TaRu5Si4 (P4/mmm) was studied in r2SCAN+SOC, where its mean atomic volume equals 13 A^3/atom.

Al2BP3 (P3m1) (+1% uniaxial strain along [0001]) was studied in r²SCAN, where its mean atomic volume equals 18 A^3/atom.

BeZn3SeTeS2 (Pmm2, No. 25) was studied in GGA-PBEsol, where its mean atomic volume equals 20 A^3/atom.

CB4Cl6O (R3m, No. 160) was studied in SevenNet-0+D3(BJ) (machine-learned potential), where its mean atomic volume equals 21 A^3/atom. In experiments on CB4Cl6O (R3m), the volume is 22.69 Å³/atom (292 K, diffraction).

Within PET-OMat-S (machine-learned potential), rubidium lithium tungsten oxide (RbLiWO4) (I-4, No. 82) is found to have a mean atomic volume of 20 A^3/atom.

tin sulfide (SnS2) (Fd-3m, No. 227) ([001] axis strained uniaxially by -3.6%) was studied in HSE, where its mean atomic volume equals 23 A^3/atom.

TeSe2 (C2/m, No. 12) ([001] axis strained uniaxially by -1%) was studied in rVV10, where its mean atomic volume equals 29 A^3/atom.

LiBSe2 (I-42d, No. 122) (at 4.5 GPa) was studied in LDA, where its mean atomic volume equals 16 A^3/atom.

Within PET-OMat-S (machine-learned potential), LaMn2Ge2N (Cmmm, No. 65) (+2% equibiaxial strain in (001)) is found to have a mean atomic volume of 16 A^3/atom.

Within r²SCAN, hexagonal Ga2S3 (+2% equibiaxial strain in (11-20)) is found to have a mean atomic volume of 23 A^3/atom. Measurements on unstrained Ga2S3 (Cc) find a volume of 21.34 Å³/atom (294 K, diffraction).

titanium germanide (Ti2Ge) (I4/mmm, No. 139) was studied in r²SCAN, where its mean atomic volume equals 16 A^3/atom.

Within HSE, Y2MgAl (P4/mmm) is found to have a mean atomic volume of 25 A^3/atom.

In3Al3P5Sb (P3m1) was studied in PET-MAD-S 1.6 (machine-learned potential), where its mean atomic volume equals 24 A^3/atom.

stannite Cu2ZnGeS4 ([001] axis strained uniaxially by +0.8%) was studied in r²SCAN, where its mean atomic volume equals 19 A^3/atom.

CaC2N2Se2 (C2/c, No. 15) was studied in r²SCAN, where its mean atomic volume equals 19 A^3/atom.

Within HSE, intermetallic NiFe (C2/m, No. 12) (remark: doubtful: it relaxed to a cell whose proportions differ from the given one's by over 8%) is found to have a mean atomic volume of 12 A^3/atom. In experiments on NiFe (P4/mmm), the volume is 11.49 Å³/atom (diffraction).

Within HSE, LaRh2P2 (I4/mmm) is found to have a mean atomic volume of 17 A^3/atom.

Within HSE, CaSb2 (P21/m) (remark: doubtful: it relaxed to a cell whose proportions differ from the given one's by over 8%) is found to have a mean atomic volume of 29 A^3/atom.

Within SevenNet-l3i5 (machine-learned potential), HgMg3S2Te2 (P3m1) is found to have a mean atomic volume of 29 A^3/atom.

Within r²SCAN, Hf4TaW3Si4 (I-42m) is found to have a mean atomic volume of 17 A^3/atom.

intermetallic ScHf2Pt3 (P4/mmm, No. 123) was studied in HISS, where its mean atomic volume equals 19 A^3/atom.

calcium tin telluride (Ca3SnTe4) (I-42m, No. 121) was studied in GGA-PBEsol, where its mean atomic volume equals 43 A^3/atom.

cubic Hf3N4 was studied in HISS, where its mean atomic volume equals 11 A^3/atom. Experimentally, it has a volume of 10.75 Å³/atom (diffraction).

α′-Ag3In (Pm-3m) was studied in WC, where its mean atomic volume equals 18 A^3/atom. As measured, it has a volume of 17.79 Å³/atom (diffraction).

Within GGA-PBEsol, intermetallic Hf2MoPt (Fm-3m, No. 225) is found to have a mean atomic volume of 17 A^3/atom.

Within r2SCAN+D4, cubic BAs (at 12 GPa) is found to have a mean atomic volume of 13 A^3/atom. In the lab, BAs (F-43m) at ambient pressure shows a volume of 13.63 Å³/atom (diffraction).

potassium gallium oxide (KGaO2) (P-3m1, No. 164) was studied in r²SCAN, where its mean atomic volume equals 12 A^3/atom. In experiments on KGaO2 (Pbca), the volume is 15.07 Å³/atom (diffraction).

Within r²SCAN, L12 Au3Cu ([111] axis strained uniaxially by -4.5%) is found to have a mean atomic volume of 16 A^3/atom. Experimentally, unstrained Au3Cu (Pm-3m) has a volume of 15.58 Å³/atom (diffraction).

Within LDA, intermetallic Li2In (Cmcm, No. 63) is found to have a mean atomic volume of 17 A^3/atom.

Within LDA, Ga (Cmcm, No. 63) (at 12 GPa) is found to have a mean atomic volume of 15 A^3/atom. Experimentally, Ga (Cmcm) at ambient pressure has a volume of 18.68 Å³/atom (257 K, diffraction).

intermetallic CuAl (Pm-3m, No. 221) (+2.4% equibiaxial strain in (001)) was studied in GGA-PBEsol, where its mean atomic volume equals 13 A^3/atom. As measured, unstrained CuAl (C2/m) has a volume of 14.03 Å³/atom (diffraction).

intermetallic La2ScZn (P4mm, No. 99) was studied in N12, where its mean atomic volume equals 27 A^3/atom.